Simulation summary

At the DFT (r2SCAN) level, a neutral oxygen-site vacancy in wolframite-type scandium tantalate [P2/c] shows a formation energy of a vacancy of the most electronegative species of 6.57 eV and a change in total cell magnetization due to one vacancy of 0.00 Bohr magnetons. At the DFT (r2SCAN) level, the (130) face of TaW5 [Cmmm] shows a surface formation energy of 3.74 J/m^2. At the a hybrid's calculation of manganese's light (HSE06 ΔSCF on r²SCAN+U's structure, scaled to measurement) level, CdHCl3 [P21/m] shows an emission energy Eem of Mn²⁺ of 1.772 eV. According to DFT (r2SCAN), the (10-11) face of BaGdO2 [R-3m] has a work function of 2.63 eV. At the r²SCAN, averaged at 300 K, over all directions level, HfTeO5 [Cc] shows a direction-averaged hole mass of 4.81 m_0. According to r²SCAN+rVV10, Sc5N4 [R-3m] has an elongation of the Wulff shape of 1, a flatness of the Wulff construction of 1.08, a percentage of total facet area from the dominant form in the equilibrium morphology of 85 %, a ⟨γ⟩_Wulff of 1.577 J/m^2 and a formation energy of a 5-nanometer particle of -1.826 eV atom⁻¹. At the DFT (r2SCAN) level, the (111) face of Sr2ZrO4 [Pbam] shows an ionisation energy of 4.30 eV. According to DFT (r2SCAN), an interstitial helium atom in double perovskite NaLa2RuO6 has a binding energy of an extra helium atom to the host lattice of -1.23 eV, an excess volume of the cell with one added He atom over the pristine cell of 5.4 Å^3 and a change in total magnetic moment of the cell on adding one He atom of 0.00 Bohr magnetons.